DFT results

* La₂ZnO₄ [Pnma]: Boltzmann equation in the hybrid HSE06 HSE06 BTE fraction of phonon thermal conductivity arising from intermode tunneling at room temperature 11.52 %, lattice thermal conductivity anisotropy ratio κ_max/κ_min at room temperature (BTE, HSE06) 1.66, lattice contribution to the thermal conductivity at room temperature, minimized over direction (Boltzmann equation, HSE06 hybrid functional) 2.61 W m⁻¹ K⁻¹, mean relative phonon linewidth at room temperature (BTE, HSE06) 3.77 %, average lattice thermal conductivity at room temperature from the Boltzmann transport equation (HSE06) 3.51 W m⁻¹ K⁻¹, average lattice thermal conductivity at room temperature for a grain size of 20 nm (HSE06) 1.54 W m⁻¹ K⁻¹
* Ag2GeSe2S [Cmc21]: HSE06+D3 calculated energy gap 1.18 eV
* ZrSiSe (zirconium silicon selenide) [P4/nmm]: DFT-r2SCAN volume per atom 18.8 Å3/atom; vs expt.: volume = 18.30 Å³/atom (diffraction)
* Al2Te3 [Cc]: DFT-r2SCAN κ_L along the highest-κ direction at room temperature (r2SCAN, BTE) 4.26 W m⁻¹ K⁻¹
* CdPt₃O₆ [Cmmm]: DFT-HSE06 optical dielectric constant 7.86, frequency of the softest optical mode at the Brillouin-zone center 103 1/cm, ω_max(Γ) with LO–TO splitting 740 1/cm
* LiSm₂OsO₆ [P2₁/c], (100) face: DFT-r2SCAN surface energy σ 1.22 J m⁻²
* NdNiSiN [P4/nmm], (111) surface, no spin: DFT-PBEsol surface energy σ 1.51 J m⁻²
* Ta3O2 [Aem2]: DFT-HSE06 magnetization M 0.00 μB per atom
* Ba₂PbO₃ [P-1]: DFT-HSE06 calculated smallest valence-to-conduction band separation at the same k-point 3.67 eV, density ρ 6.43 g/cm^3, E_hull (compound itself excluded from the hull) 40 meV atom⁻¹
* Sr2Cu2ZnO2S2 [I4/mmm], (116) surface: r2SCAN+rVV10 surface energy σ 0.99 J m⁻²
* alpha-germanium: a calculation of effective masses (r2SCAN on HSE06's structure, without spin-orbit coupling) energy separation between the highest and second-highest valence bands at the VBM k-point 0.00 eV
* BaCuCl₃ [Cmcm], temperature: 900, bands: hse06, carriers: electrons, doping: 19: phonons at Γ and the response to a field (r2SCAN+rVV10) static dielectric constant used in AMSET 7.3, effective polar-mode energy E_po 24 meV
* CuZnGaTe₃ [Cm], temperature: 300, grain: 20, mass of: Te, mass: 79.0: Boltzmann equation in the hybrid HSE06, with Te's mass set to 79 HSE06 Boltzmann-transport mean phonon thermal conductivity at room temperature with mass substitution on one element 8.10 W m⁻¹ K⁻¹, phonon thermal conductivity κ_ph in the best heat-conducting direction at room temperature from HSE06 Boltzmann transport, with the mass of one atomic species altered 9.05 W m⁻¹ K⁻¹, phonon thermal conductivity κ_ph in the lowest-κ direction at room temperature, from the Boltzmann equation with the HSE06 hybrid functional and a modified mass for one element 7.25 W m⁻¹ K⁻¹, κ_ph along the most conductive direction divided by κ_ph along the least conductive at room temperature (Peierls–Boltzmann equation, HSE06, one element's mass artificially changed) 1.25, average isotopically pure lattice thermal conductivity at room temperature (BTE, HSE06, atomic mass of one element changed) 8.20 W m⁻¹ K⁻¹, mean frequency-normalised phonon broadening at room temperature from HSE06 Boltzmann transport with one element's atomic mass artificially changed 1.70 %
* alpha-nitrate of potash: DFT-r2SCAN shear elastic modulus 9 GPa, elastic modulus 24 GPa; vs expt.: shear modulus = 7.17 GPa, Young's modulus = 18.9 GPa
* Mo₃Al₂Si₄ [C2], (20-1) face: DFT-r2SCAN surface energy σ 2.18 J m⁻²
* kusachiite (bismuth cuprate), (112) face: DFT-r2SCAN surface energy σ 0.60 J m⁻²
* Y₂Ir₃Al [R-3m]: DFT-r2SCAN volume per atom 17.8 Å3/atom
* cubic perovskite caesium calcium fluoride: DFT-r2SCAN magnetization M 0.00 μB per atom
* ScSbS₃ [P2₁/m]: r2SCAN+D4 a-axis lattice thermal conductivity at room temperature (r2SCAN, phonon BTE) 5.66 W m⁻¹ K⁻¹, κ_L along b at room temperature (r2SCAN, phonon BTE) 8.72 W m⁻¹ K⁻¹, phonon thermal conductivity along the c axis at room temperature from r2SCAN Boltzmann transport calculations 1.19 W m⁻¹ K⁻¹, proportion of heat-carrying phonon scattering due to four-phonon interactions in an r2SCAN BTE calculation at room temperature 4.1 %, phonon MFP at 50% of cumulative κ_L at room temperature from the Boltzmann transport equation with r2SCAN 64.5 nm, isotopically pure average lattice thermal conductivity at room temperature (r2SCAN, BTE) 5.21 W m⁻¹ K⁻¹
* Al₂CTe [I-42d]: r2SCAN+rVV10 κ_L along the highest-κ direction at room temperature (r2SCAN, BTE) 22.92 W m⁻¹ K⁻¹
* Y2CS [R-3m]: r2SCAN+rVV10 volume per atom 18.9 Å3/atom
* ScCoGa₃ [Pnma]: DFT-r2SCAN volume per atom 15.9 Å3/atom
* SrRh₂Al₁₀ [Cmcm]: DFT-r2SCAN E_form -0.55 eV/atom
* BiSbO₄ (bismuth antimonate) [P-1]: DFT-HSE06 calculated energy gap 3.40 eV